When zinc-blende SiGe is calculated with HSEsol, the calculated Eg^dir is 2.114 eV.
When Li2Co3TaO8 (R-3m, #166) is calculated with PET-OMat-S (machine-learned potential), the bulk modulus K is 130 GPa.
We ran DFT (PBE) on HfTi4N5 (Immm, #71) and found that its longest N–neighbour distance in the first coordination sphere is 2.209 Å.
We ran rSCAN on MoNiSi (F-43m) and found that its ΔHf is 0.0 eV/atom.
When Au2Cu2In3Sn (Pmm2, #25) ((010)-plane biaxial strain: +1%) is calculated with r2SCAN meta-GGA, the cell length a is 3.747 Å, the cell length b is 4.107 Å, the length of lattice vector c is 10.24 Å, the ρ_calc is 10.37 g/cm3, the average nearest-neighbour interatomic distance is 2.701 Å and the minimum first-shell distance around Cu is 2.648 Å.
When Zr2WMoS8 (Pm) (+3% biaxial strain in the (001) plane) is calculated with PBE+D3(BJ), the cell length a is 6.035 Å, the cell length b is 3.404 Å, the length of lattice vector c is 11.76 Å, the ρ_calc is 5.025 g/cm3, the average nearest-neighbour interatomic distance is 2.461 Å and the minimum first-shell distance around Zr is 2.542 Å.
When Ge3Si3N8 (C2) (+1.5% biaxial strain in the (100) plane) is calculated with DFT (PBEsol), the electron band mass is 0.35 m_0.
When CsI (Fm-3m, #225) ((001) in-plane biaxial strain of +3%, no out-of-plane cell relaxation) is calculated with DFT (PBEsol), the lowest zone-centre optic mode frequency (negative when imaginary) is 47.00 cm^-1.
We ran DFT (PBE) on BaMnPAs (I4/mmm) (+1.6% biaxial strain in the (110) plane) and found that its net magnetic moment μ is 0.0 μB/atom.
When baddeleyite-type HfO2 ((001)-plane biaxial strain: -0.75%) is calculated with DFT (PBE), the electron band mass is 1.24 m_0.
When C2Ge3Si7 (Cm, #8) is calculated with TPSS, the average DOS within approximately ±0.4 eV of the Fermi level is 0.138 states/eV per atom.
We ran LAK on ZrTiSi2 (Pmmm, #47) (under 12 GPa) and found that its average DOS within approximately ±0.2 eV of the Fermi level is 0.419 states/eV per atom and its ⟨vF⟩ is 5.857 10⁵ m/s.
We ran PET-OMAD-S (machine-learned potential) on a free-standing 2D crystal of SnO and found that its average in-plane Young's modulus of the sheet is 22.19 N/m.
We ran PBE+D3(BJ) on Ag3SnP7 (P2_1/m, #11) and found that its calculated energy gap is 0.5 eV.
When Ta2NbWAl12 (Pmmm, #47) (under 20 GPa) is calculated with DFT (PBEsol), the cell length a is 3.686 Å, the cell length b is 7.345 Å, the length of lattice vector c is 8.131 Å, the ρ_calc is 7.261 g/cm3, the average nearest-neighbour interatomic distance is 2.598 Å and the minimum first-shell distance around W is 2.591 Å.
When InNbC2 (P6_3mc, #186) is calculated with RPBE, the atomic volume is 16 A^3/atom.
We ran DFT (PBE) on WTiO4 (Cmmm, #65) ([001] axis strained by +2.25%, remaining dimensions unchanged) and found that its N(EF) is 0.687 states/eV per atom, its energy relative to the unstrained structure is 6.175 meV atom⁻¹ and its uniaxial normal stress (compression negative) is 7.697 GPa.
We ran DFT (PBEsol) on SrZnOsO4 (I4mm, #107) and found that its cell length a is 3.779 Å, its length of lattice vector c is 12.55 Å, its ρ_calc is 7.546 g/cm3, its average nearest-neighbour interatomic distance is 1.981 Å, its minimum first-shell distance around O is 1.890 Å and its longest O–neighbour distance in the first coordination sphere is 2.153 Å.
When EuTiO3 (Pm-3m) (at 3 GPa) is calculated with DFT (PBEsol), the cell length a is 3.860 Å, the ρ_calc is 7.158 g/cm3, the average nearest-neighbour interatomic distance is 2.090 Å, the minimum first-shell distance around Eu is 2.729 Å, the longest Eu–neighbour distance in the first coordination sphere is 2.729 Å and the relative change in volume ΔV/V0 is -1.473 %. As measured, EuTiO3 (cubic perovskite, Pm-3m) at ambient pressure has a = 3.905 Å (300 K, synchrotron powder x-ray diffraction). As measured, EuTiO3 (perovskite type, Pm-3m) at ambient pressure has a density of 6.952 g/cm³ (X-ray cell volume).
When Si2SbAsTe5 (P3m1, #156) (ordered, space group P3m1, 10% unlike pairs) is calculated with rev-vdW-DF2, the atomic volume is 27 A^3/atom.
When La2PN (P4/mmm, #123) (at the lattice parameters of Y2PN) is calculated with DFT (PBE), the average DOS within approximately ±0.2 eV of the Fermi level is 0.223 states/eV per atom, the ⟨vF⟩ is 3.174 10⁵ m/s, the arithmetic mean of the Voigt and Reuss shear moduli is 58.69 GPa, the Young's modulus (Voigt–Reuss–Hill average) is 158.1 GPa, the elastic stiffness constant C11 is 247.2 GPa and the elastic stiffness constant C12 is 184.4 GPa.
When elpasolite Cs2NaInF6 is calculated with DFT (PBE), the arithmetic mean of the Voigt and Reuss shear moduli is 16.87 GPa, the Young's modulus (Voigt–Reuss–Hill average) is 43.11 GPa, the elastic stiffness constant C11 is 50.57 GPa, the elastic stiffness constant C12 is 23.25 GPa and the elastic stiffness constant C44 is 19.42 GPa.
When Ta2NbN3 (Cm, #8) ((001)-plane biaxial strain: -2.4%) is calculated with DFT (PBE), the longest Ta–neighbour distance in the first coordination sphere is 2.269 Å and the εzz (z normal to the (001) plane) is 1.469 %.
We ran PET-MAD-S 1.6 (machine-learned potential) on Ca3AsBr3 (Pm-3m, #221) and found that its bulk modulus K is 36 GPa.
We ran WC on a free-standing 2D crystal of CrOBr and found that its valence band maximum below the vacuum level is 5.2 eV.
We ran r2SCAN meta-GGA on Ga2PAs (P-4m2, #115) and found that its hole effective mass (harmonic mean over directions) is 0.178 m_0.
When Ti3CN2 (Cmcm, #63) is calculated with DFT-LDA (remark: doubtful: it includes the strain energy of another functional's geometry), the ΔHf is -1.8 eV/atom.
We ran r2SCAN meta-GGA on Sr2PbZrO6 (Fm-3m) and found that its ΔHf is -2.7 eV/atom.
We ran DFT-LDA on MnFePtNi5 (Amm2) and found that its net magnetic moment μ is 1.2 μB/atom.
When MgZn3S2Te2 (P3m1) is calculated with DFT (PBEsol), the electron band mass is 0.11 m_0.
We ran PBE+U on CdFeNb2O7 (Ima2, #46) and found that its net magnetic moment μ is 0.0 μB/atom.
We ran DFT (PBE) on Sc4InN5 (R-3m, #166) ((0001)-plane biaxial strain: -1%) and found that its εzz (z normal to the (0001) plane) is 0.465 %.